DFT results

| compound | space group | system | method | remark | result | experimental value |
|---|---|---|---|---|---|---|
| H$_{8}$NC$_{3}$Cl | P2$_{1}$/c, no. 14 | +2.4% [010] uniaxial strain | r²SCAN+D3(BJ)-ATM | - | orientationally averaged effective hole mass (harmonic average) 2.929 m0; energy difference ΔE with respect to the unstrained lattice 0.283 meV per atom; tension-positive uniaxial stress 0.314 GPa | - |
| Hf$_{2}$NOZr$_{6}$ | Fm$\bar{3}$m, no. 225 | uniaxial [110] strain of +1%, laterally clamped | r2SCAN | - | average nearest-neighbour interatomic distance 2.455 Å; shortest N–neighbor distance in the first coordination shell 2.257 Å; maximum distance from N to its first-shell neighbors 2.268 Å | - |
| In$_{2}$Ir$_{2}$La | I4/mmm, no. 139 | - | rev-vdW-DF2 | - | volume 22.5 Å³/atom | - |
| vacancy-ordered double perovskite rubidium hexachlorotellurate(IV) | - | - | SCAN | - | theoretical smallest direct gap 2.889 eV | - |
| pyrite-type titania | Pa$\bar{3}$, no. 205 | - | r2SCAN | - | orientationally averaged effective hole mass (harmonic average) 0.800 m0; median ħω of optical transitions 4.550 eV | TiO2 (anatase, I41/amd): hole mass 0.8 m_e (298 K) |
| calcium hexafluoroplumbate(IV) (CaPbF$_{6}$) | R$\bar{3}$, no. 148 | - | PET-MAD-S 1.6+D3(BJ) (machine-learned potential) | - | heat of formation -2.87 eV/atom | - |
| C$_{4}$Hf$_{3}$Mo | I4/mmm, no. 139 | - | r2SCAN | - | mass per unit volume 11.89 g/cm³; average nearest-neighbour interatomic distance 2.277 Å; a 4.554 Å; lattice constant c 9.148 Å; mean Hf-site bond distance (CN = 6) 2.280 Å | - |
| pseudobrookite-type aluminium titanate | - | +1.2% equibiaxial strain in (001) | r2SCAN | - | a 3.639 Å; unit cell dimension b 9.461 Å; lattice constant c 9.576 Å; mass per unit volume 3.664 g/cm³; average nearest-neighbour interatomic distance 1.867 Å; shortest O–neighbor distance in the first coordination shell 1.843 Å | Al2TiO5 (orthorhombic pseudobrookite type, Cmcm): a = 3.593, b = 9.431, c = 9.637 Å (powder, 300 K, Cmcm setting, time-of-flight neutron diffraction, on the paper's own axes); unstrained Al2TiO5 (orthorhombic, Cmcm): density 3.67 g/cm³ (298 K) |
| Ag$_{4}$Sn | C2/m, no. 12 | - | MS-PBEl | - | volume 18.2 Å³/atom | - |
| CCsFO$_{3}$Sr | P$\bar{6}$m2, no. 187 | -1% equibiaxial strain in (11$\bar{2}$0) | PET-OMat-S (machine-learned potential) | - | volume 18.0 Å³/atom | - |
| Cu$_{2}$MnZn | P4/mmm, no. 123 | -1.5% equibiaxial strain in (001) | PBEsol | - | magnetic moment 0.00 μ_B/atom | - |
| C12H16Cl2CuN4O8 | P-1 | - | HSE06+D3(BJ) | - | magnetic moment 0.02 μ_B/atom | - |
| PSiZr$_{3}$ | Cmcm, no. 63 | - | HISS | - | density of states within about 0.2 eV of the Fermi energy 0.464 states/eV per atom | - |
| Pb$_{2}$Sb$_{4}$SiSn | I$\bar{4}$, no. 82 | under 4.5 GPa | HSE06 | - | theoretical band gap E$_{g}$ 0.00 eV | - |
| C$_{5}$H$_{5}$Cl$_{3}$Ti | P2$_{1}$/m, no. 11 | under 1.5 GPa | HSE06+D3(BJ) | - | theoretical band gap E$_{g}$ 3.74 eV | - |
| L12 Pd$_{3}$Ti | - | - | PBEsol | - | bulk modulus B$_{0}$ 208 GPa | - |
| Ca$_{2}$F$_{2}$Te | P$\bar{3}$m1, no. 164 | - | DSH | - | theoretical smallest direct gap 3.314 eV | - |
| Ir$_{3}$Re$_{2}$Zn | P4/mmm, no. 123 | - | PBEsol | - | density of states within about 0.2 eV of the Fermi energy 0.666 states/eV per atom | - |
| Ga2TeSe | P-3m1 | - | r²SCAN+D3(BJ) | - | volume 27.4 Å³/atom | - |
| NiPdSn | P4/nmm, no. 129 | - | PBEsol | - | a 3.803 Å; lattice constant c 6.486 Å; mass per unit volume 10.05 g/cm³; average nearest-neighbour interatomic distance 2.573 Å | - |
| elemental tin (Sn) | Pm$\bar{3}$m, no. 221 | - | PBEsol | - | mass per unit volume 7.064 g/cm³; average nearest-neighbour interatomic distance 3.033 Å; a 3.033 Å; mean Sn-site bond distance (CN = 6) 3.033 Å | Sn (β (white), I41/amd): density 7.31 g/cm³ (293 K) |
| Au$_{5}$Mo$_{3}$ | Cmmm, no. 65 | - | MS1 | - | theoretical band gap E$_{g}$ 0.00 eV | - |
| C$_{3}$SiTaTi$_{5}$ | P3m1, no. 156 | - | PET-OMat-S (machine-learned potential) | without LO-TO splitting | highest phonon wavenumber at q = 0 (without LO–TO splitting) 665 1/cm | - |
| Cd$_{3}$In$_{4}$ | R$\bar{3}$m, no. 166 | under 4.5 GPa | r2SCAN | doubtful | density of states within about 0.2 eV of the Fermi energy 0.384 states/eV per atom | - |